## Sn5GeSi2 (Cm)
GFN1-xTB (tight binding) results
remark: without LO-TO splitting
maximum zone-center phonon frequency (no LO-TO splitting): 348 1/cm

## Sn2ZrTiO6 (Pmm2)
SevenNet-l3i5 (machine-learned potential) results
remark: without LO-TO splitting
maximum zone-center phonon frequency (no LO-TO splitting): 727 1/cm

## GeSi3 (R3m)
SCAN results
remark: without LO-TO splitting
maximum zone-center phonon frequency (no LO-TO splitting): 504 1/cm
observed: Si0.75Ge0.25 (diamond-type random alloy, Fd-3m): highest zone-centre phonon 502 cm⁻¹ (film, 300 K, Raman scattering)

## CdPbS2 (R3m)
PBE+D3(BJ) results
remark: without LO-TO splitting
maximum zone-center phonon frequency (no LO-TO splitting): 277 1/cm

## ZrGeO4 (Cmmm)
PBE+U results
remark: without LO-TO splitting
maximum zone-center phonon frequency (no LO-TO splitting): 757 1/cm
observed: ZrGeO4 (I41/a): highest zone-centre phonon 802 cm⁻¹ (powder, Raman spectroscopy)

## elpasolite Cs2LiLaCl6 (Fm-3m), +2.25% shear strain between [001] and [110]
DFT (r2SCAN) results
remark: without LO-TO splitting
maximum zone-center phonon frequency (no LO-TO splitting): 275 1/cm

## Mg3SeTe2 (Imm2), +0.75% equibiaxial strain in (010)
DFT (LDA) results
remark: without LO-TO splitting
maximum zone-center phonon frequency (no LO-TO splitting): 287 1/cm

## HgCdSe2 (P3m1), external pressure of 1 GPa
Stillinger-Weber (force field) results
remark: without LO-TO splitting
maximum zone-center phonon frequency (no LO-TO splitting): 253 1/cm

## NaLiSc2S4 (P4/mmm)
PET-OMAD-S (machine-learned potential) results
remark: without LO-TO splitting
maximum zone-center phonon frequency (no LO-TO splitting): 387 1/cm

## KScHf2O6 (Pmm2)
MACE-MPA-0 (machine-learned potential) results
remark: without LO-TO splitting
maximum zone-center phonon frequency (no LO-TO splitting): 764 1/cm

## Ti3GeS4O (P-6m2)
CHGNet 0.3.0 (machine-learned potential) results
remark: without LO-TO splitting
maximum zone-center phonon frequency (no LO-TO splitting): 915 1/cm

## YPb2NbO6 (P4/mmm)
SevenNet-l3i5 (machine-learned potential) results
remark: without LO-TO splitting
maximum zone-center phonon frequency (no LO-TO splitting): 763 1/cm